First-principles data

Crystal & Space group & Case & Theory & Remark & V/N [Å³ per atom] & expt. \\
\hline
AlCo4Pt4 & I4/mmm & - & SevenNet-0 (machine-learned potential) & - & 13 & - \\
ZnFe8 & I4/mmm & - & PET-OMat-S (machine-learned potential) & - & 12 & - \\
Tl6Co5Mn & Cmmm & under biaxial strain of +2% in the (001) plane & DFT (r2SCAN) & doubtful & 18 & - \\
Ga12Hf & Fm-3m & - & SCAN+rVV10 & - & 22 & - \\
Al6Rh5Pt & Cmmm & - & DFT (r2SCAN) & - & 13 & - \\
cobalt digermanide (CoGe2) & C2/m & under biaxial strain of +2% in the (001) plane & DFT (PBEsol) & - & 14 & - \\
Pb4SnS2Se3 & R-3m & - & DFT (PBEsol) & - & 27 & - \\
ordered FeNi6In0.5Ga0.5 & I4/mmm & - & PET-OMat-S (machine-learned potential) & - & 12 & - \\
Cu2Nb & P6/mmm & - & BLYP & - & 14 & - \\
Al3PtRu2 & Cmmm & - & r2SCAN+rVV10 & - & 13 & - \\
NiPd2CoFe4 & I4/mmm & under biaxial strain of +2.4% in the (001) plane & SevenNet-l3i5 (machine-learned potential) & - & 13 & - \\
VMo3S2Se6 & Pm & under biaxial strain of +2.4% in the (001) plane & rev-vdW-DF2 & - & 20 & - \\
Cu2Al3 & P-3m1 & -1.6% biaxial strain in the (10-10) plane & PET-OMat-S (machine-learned potential) & - & 15 & - \\
post-perovskite MgGeO3 & Cmcm & +0.5% biaxial strain in the (001) plane & LAK & - & 9 & unstrained MgGeO3 (C2/c): volume = 10.88 Å³/atom (293 K, diffraction) \\
lithium metatantalate (LiTaO3) & P4/mbm & - & SevenNet-l3i5 (machine-learned potential) & - & 12 & LiTaO3 (R3c): volume = 10.57 Å³/atom (293 K, diffraction) \\
InTi4SiC2 & P-6m2 & - & hybrid DFT (HSE06) & - & 14 & - \\
Tl2Cu2SnSe4 & C2/m & - & DFT (PBEsol) & - & 23 & - \\
niobium(V) iodide (NbI5) & P-1 & at 4 GPa & rev-vdW-DF2 & - & 32 & NbI5 (P-1) at ambient pressure: volume = 37.95 Å³/atom (diffraction) \\
Ge5Si4C & Imm2 & at 5 GPa & DFT (r2SCAN) & - & 18 & - \\
ordered Mg0.5Hg0.25Zn0.25S & R3m & R3m ordering, 10% unlike pairs & DFT (PBEsol) & - & 22 & - \\
AlB2-type tantalum diboride & - & -1% uniaxial deformation along [0001] & PET-OMat-S (machine-learned potential) & - & 9 & unstrained TaB2 (P6/mmm): volume = 8.98 Å³/atom (diffraction) \\
AgKC2 & P42/mmc & - & DFT (PBEsol) & doubtful: two programs disagree under PBEsol & 24 & - \\
CrV4 & R-3m & - & BEEF-vdW & - & 13 & - \\
MgPb3Se3Te & Pmm2 & - & N12 & - & 28 & - \\